- GdMnRuGe2 (gadolinium manganese ruthenium germanide) in #119: MACE-MPA-0 (machine-learned potential) (remark: not the ground state) volume 17.7 Å³ per atom
- 1T-PdSe2 in P-3m1, +2.4% uniaxial strain along [0001]: hybrid DFT (HSE06) volume 20.6 Å³ per atom [experiment: unstrained PdSe2 (Pbca): volume = 21.20 Å³/atom (diffraction)]
- GaAl4P4As in I-4: GFN1-xTB (tight binding) volume 21.6 Å³ per atom
- Pb3CdSe4 (lead cadmium selenide) in #139: TM volume 27.4 Å³ per atom